1. CaCdSn (P63mc): DFT-PBEsol atomic volume 25.5 Å3/atom
2. MgSe (R3m): DFT-PBEsol (remark: without LO-TO splitting) ω_max(Γ) 316 cm⁻¹
3. Mo3N4Ti (P-6m2): DFT (LDA) formation energy from the elements -1.13 eV/atom
4. Si4TaV (Cm): hybrid DFT (HSE06) electronic density of states near the Fermi level (within about 0.2 eV) 0.460 states/eV per atom
5. Ba2BrH3 (P-3m1): DFT-PBEsol atomic volume 20.7 Å3/atom; vs lab value: volume 21.56 Å³/atom (diffraction)
6. Cr2FeS4 (C2/m), at 6 GPa: DFT (r2SCAN) frequency of the lowest Γ-point optical mode (negative values denote imaginary frequencies) 141.7 cm⁻¹
7. InAl4As2Sb3 (Cm), +2% uniaxial strain along [010]: DFT (r2SCAN) frequency of the lowest Γ-point optical mode (negative values denote imaginary frequencies) 46.77 cm⁻¹
8. In3AlSb3As (Pmm2): PET-OMat-S (machine-learned potential) formation energy from the elements -0.14 eV/atom
9. CuRhScZn (F-43m): DFT-PBEsol electronic density of states near the Fermi level (within about 0.2 eV) 0.577 states/eV per atom, average vF 5.034 10⁵ m/s, unscreened plasma energy averaged over polarisation directions 5.681 eV, direction-averaged resistivity scaling figure of merit (ρ0λ) 8.656 10⁻¹⁶ Ω m²
10. Cd3HgSTe3 (P3m1), -1% uniaxial strain along [11-20]: hybrid DFT (HSE06) calculated minimum vertical band gap 0.331 eV
11. HfZn3 (Pm-3m): DFT (r2SCAN) atomic volume 16.0 Å3/atom
12. Al2C2HfV3 (P3m1): PET-OMat-S (machine-learned potential) (remark: without LO-TO splitting) ω_max(Γ) 657 cm⁻¹
13. GaSc3Zn2 (P-3m1), +1.6% biaxial strain in the (0001) plane: DFT-PBEsol calculated VBM–CBM gap 0.00 eV
14. O2Sr (C2/c), -2.25% biaxial strain in the (001) plane: PET-OMat-S (machine-learned potential) atomic volume 15.3 Å3/atom; vs lab value: unstrained O2Sr (I4/mmm): volume 13.76 Å³/atom (diffraction)
15. BeGa2N4Si (I-42m): DFT (LDA) formation energy from the elements -1.06 eV/atom
16. Al3NbPd6Ta2 (Cmmm): DFT-PBEsol bulk modulus K 199 GPa
17. ordered Cd0.25Zn0.75S (P-4m2): GW (G0W0 from r2SCAN) calculated VBM–CBM gap 3.05 eV; vs lab value: Cd0.25Zn0.75S (alloy, P63mc): band gap 3.2 eV (film, optical absorption)
18. ordered CdSi0.5Ge0.5PBi (C2): DFT (r2SCAN) highest Γ-point phonon frequency of the simulation cell 407.9 cm⁻¹, excess enthalpy over a mechanical mixture of I212121 CdGePBi and I212121 CdSiPBi -0.961 meV atom⁻¹
19. Ca2GaSn (P4/mmm): hybrid DFT (HSE06) bulk modulus K 38 GPa
20. antiperovskite AlCGd3: r2SCAN-L total magnetic moment per atom 4.23 μB/atom
21. AgAl6CuNi4 (C2/m): MACE-MPA-0 (machine-learned potential) formation energy from the elements -0.43 eV/atom
22. CuPd2Pt (P4/mmm): EAM (force field) bulk modulus K 179 GPa
23. CNTiW (R3m), at 7.5 GPa: DFT-PBEsol atomic volume 9.7 Å3/atom
24. GeNaSb (P3m1): BEEF-vdW atomic volume 28.9 Å3/atom